Calculated properties

With LDA, we obtain for orthorhombic SnSe in Pnma, #62 a bulk modulus K of 38 GPa. In experiments on it, the bulk modulus is 39.8 GPa (GeS-type orthorhombic (Phase I), powder, 300 K, EOS fit to synchrotron XRD P-V data).
With PET-OMat-S (machine-learned potential), we obtain for 2H-AlCuO2 in P63/mmc, #194 (biaxial ε∥ = -3.6%, (0001) plane) a total energy per atom referenced to zero strain of 30.58 meV/atom and a mean in-plane stress (negative in compression) of -14.25 GPa.
With MACE-MPA-0+D3(BJ) (machine-learned potential), we obtain for Sn5S9Se in P3m1, #156 (remark: without LO-TO splitting) a maximum zone-center phonon frequency (no LO-TO splitting) of 351 1/cm.
Calculations on Hf3CN2 in C2/m, #12 (C2/m-type order, 50% pairs of dissimilar atoms) with rSCAN (remark: doubtful: it includes the strain energy of another functional's geometry) yield an E_f of -1.8 eV atom⁻¹.
With LDA, we obtain for Ge2Ga2Se5 in P-3m1, #164 an E_f of -0.3 eV atom⁻¹.
With PBE, we obtain for Bi2Sr2O4BrCl in Amm2, #38 (biaxial ε∥ = -0.75%, (001) plane) a length of lattice vector a of 5.663 angstrom, a length of lattice vector b of 5.785 angstrom, a length of lattice vector c of 13.05 angstrom, a density ρ of 6.000 g/cc, a mean NN distance of 2.503 angstrom and a d_min(Sr–first shell) of 2.492 angstrom.
With LDA, we obtain for hexagonal WO3 in P6/mmm, #191 a VRH shear modulus G of 118.4 GPa, an E_Hill of 294.9 GPa, a c11 of 400.7 GPa, a c12 of 95.62 GPa and a c13 of 33.85 GPa.
Calculations on barium titanium tin oxide (Ba2TiSnO6) in P4/mmm, #123 (P = 8 GPa) with PBE+U yield an average electron effective mass of 0.40 m0.
Calculations on cadmium tin nitride (CdSnN2) in P-4m2, #115 with PBE (remark: doubtful) yield a c44 of 66.03 GPa, a polycrystalline Poisson's ratio ν (Hill average) of 0.324, a longitudinal wave speed cL in a polycrystal of 5.173 km s⁻¹, an aggregate shear-wave velocity VS of 2.642 km s⁻¹ and a Debye temperature derived from elastic moduli of 349.1 K.
With MACE-MPA-0 (machine-learned potential), we obtain for manganese titanium molybdenum oxide (Mn2TiMoO7) in Cm, #8 a minimum optical phonon frequency ω_min at the Γ point (imaginary modes negative) of 88.39 1/cm.
Calculations on wurtzite AlN in P63mc, #186 (biaxial ε∥ = +1%, (10-10) plane) with B3LYP yield a calculated smallest direct gap of 5.909 eV. When unstrained AlN (2H, P63mc) is measured, the band gap is 6.2 eV (direct).
With PBEsol, we obtain for WNbN2Br2 in P-6m2, #187 a DOS near EF (about ±0.2 eV) of 0.748 states/eV per atom.